Calculated properties

crystal; space group; case; theory; volume [Å³/atom]; expt.
ZrNi2Si2; I4/mmm; biaxially strained by -1% in the (001) plane; HSE06; 13.4; unstrained ZrNi2Si2 (I4/mmm): volume = 13.61 Å³/atom (diffraction)
YSc2ZnN; P4/mmm; -; HSE06; 18.6; -
Sc2Se3; Fddd; -; MACE-MPA-0 (machine-learned potential); 24.6; -
gamma-GaSe; -; at 4.5 GPa; PET-OMAD-S+D3(BJ) (machine-learned potential); 20.9; GaSe (P63/mmc) at ambient pressure: volume = 24.13 Å³/atom (diffraction)
RbNaZnO2; C2/c; -; HSE06; 15.9; -
InAl4Sb2As3; I-4m2; -; r²SCAN; 26.5; -
NaLi2AgI4; I-4; -; PBEsol; 34.8; -
FeAsP; P2/m; -; HSE06; 13.5; -
LiNbRhAl; F-43m; -; MACE-MPA-0 (machine-learned potential); 14.5; -
K4NiPdSe4; C2/m; -; PBEsol; 25.7; -
ordered In0.5Al0.5Se; I-42d; -; r²SCAN; 27.9; -
CoPtCuAl6; P4mm; -; r²SCAN; 16.0; -